Computed values

r²SCAN run on D03 GaMn3 (remark: not the ground state) finished: net magnetic moment μ = 1.52 μ_B/atom; vs experiment: GaMn3 (cubic D0_3, Fm-3m): saturation moment per atom 0.133 μB (film, 300 K, on V-buffered MgO, possible atomic disorder)
vdW-DF run on ReZrS4 (P-6m2) finished: DOS near E_F (about ±0.2 eV) = 0.554 states/eV per atom, max. atomic spin moment m_s = 0.000 μB
TPSS run on NaSH (R3m) (remark: doubtful: it includes the strain energy of another functional's geometry) finished: heat of formation = -0.69 eV atom⁻¹; vs experiment: NaSH (R-3m): formation enthalpy -56.76 kcal/mol
PBE run on SnGeS2 (Pmn2_1) finished: theoretical E_g = 0.81 eV
PET-OMAD-S (machine-learned potential) run on Ga4InN3As2 (R3m) finished: bulk modulus B_0 = 101 GPa
PET-OMat-S (machine-learned potential) run on Pt2GeSi (Pm) finished: softest optical mode frequency at q = 0 (negative if unstable) = 59.26 cm^-1
r²SCAN run on Ba2LaNbO6 (C2/m), -1.2% biaxial strain in the (001) plane (remark: doubtful) finished: hole conductivity effective mass (directional harmonic mean) = 2.945 m0
PBE+D3(BJ) run on cubic AlLaO3 finished: cell volume per atom = 10.9 Å^3/atom; vs experiment: volume 11.08 Å³/atom (diffraction)